First-principles data

* Hf3ZrO8 (I-42m): PBEsol average volume per atom 10.9 A^3/atom
* A15 Nb$_3$Sn: LDA density of states within about 0.4 eV of the Fermi energy 1.218 states/eV per atom
* B11 ZrAg (P4/nmm), $\mathrm{Pd_{Ag}}$, site fraction 1/16: r2SCAN+D3(BJ)-ATM (remark: doubtful: it includes the strain energy of another functional's geometry) substitution energy E$_{sub}$ -1.14 eV
* FeNiB$_2$ (Amm2), (010) surface, film 4.4 angstroms in thickness: PBE net magnetization 0.44 μB/atom
* TiO$_2$ (Pnma), $\mathrm{Nb_{Ti}}$, site fraction 1/8: PBEsol substitution energy E$_{sub}$ 1.69 eV
* CdB$_2$HfO$_6$ (R$\bar{3}$): PBEsol lattice parameter a 4.901 angstrom, c 15.55 angstrom
* L10 PtZn (P4/mmm), (110) surface, 10.2 Å film: PBE (remark: doubtful) density of states within about 0.2 eV of the Fermi energy 0.347 states/eV per atom
* Zn12SeSTe10 (P1): PBE computed band gap 1.19 eV
* Janus SnSSe: PBE+D3(BJ) computed band gap 0.75 eV; vs experimental value: SnSSe (alloy, P-3m1): band gap 1.59 eV (nanostructure, diffuse reflectance)
* CoGa3 (P42/mnm), (100) surface, 6.3 Å film: LDA (remark: doubtful: it includes the strain energy of another functional's geometry) surface energy 1.88 J m-2
* GaAlS$_3$ (C2/m), (100) surface, film 22.7 angstroms in thickness: revPBE CBM depth below vacuum 5.14 eV
* NbVC (P3m1): LDA (remark: without LO-TO splitting) ω$_{max}$(Γ) 668 cm-1
* ZrMo$_2$O$_8$ (P$\bar{3}$m1): LDA (remark: doubtful: it includes the strain energy of another functional's geometry) formation enthalpy -2.65 eV per atom
* monoclinic In$_2$Ge$_2$O$_7$, (110) surface, film 5.3 angstroms in thickness: PBE CBM depth below vacuum 5.86 eV
* cubic PdSe$_2$, (001) surface, film 12.5 angstroms in thickness: RPBE (remark: doubtful: it includes the strain energy of another functional's geometry) surface energy 0.01 J m-2
* Hf2Zr2Si4Se3S (Cm), As substituting for Si, 1 in 16: r2SCAN+rVV10 computed width of the largest electronic gap close to E$_F$ 0.231 eV, computed energy gap between occupied and unoccupied states 0.000 eV
* ordered In$_{0.8}$Al$_{0.2}$P$_{0.6}$As$_{0.4}$ (Cm): PBE0 computed band gap 2.08 eV
* TiRuNiAl (P4mm), (110) surface, film 8.6 angstroms in thickness: LDA (remark: doubtful: it includes the strain energy of another functional's geometry) surface energy 2.21 J m-2
* ordered W$_{0.5}$Mo$_{0.5}$Te$_2$ (Pmma): PET-OMat-S (machine-learned potential) (remark: doubtful: it includes the strain energy of another functional's geometry) formation enthalpy -0.17 eV per atom
* Al5GaN6, (10-10) film, about 9 Å thick ({11-20} on the underlying hexagonal axes), with In for the outermost Al: PBEsol CBM depth below vacuum 4.01 eV
* ordered Ba$_{0.5}$Ca$_{0.5}$Mo$_{0.5}$W$_{0.5}$O$_4$ (I$\bar{4}$): LDA (remark: doubtful) hole effective mass m$_h$* harmonically averaged over directions 2.483 m_e
* CsI$_3$ (Pnma), (001) surface, film 10.5 angstroms in thickness: HSE06 computed band gap 2.84 eV; vs experimental value: bulk CsI3 (Pnma): band gap 1.79 eV (single crystal)
* BaReH9 (P63/mmc): PET-OMAD-S (machine-learned potential) formation enthalpy -0.34 eV per atom
* ordered In$_{0.6}$Al$_{0.4}$P$_{0.8}$Sb$_{0.2}$ (Cm): HSE06@PBE computed band gap 1.06 eV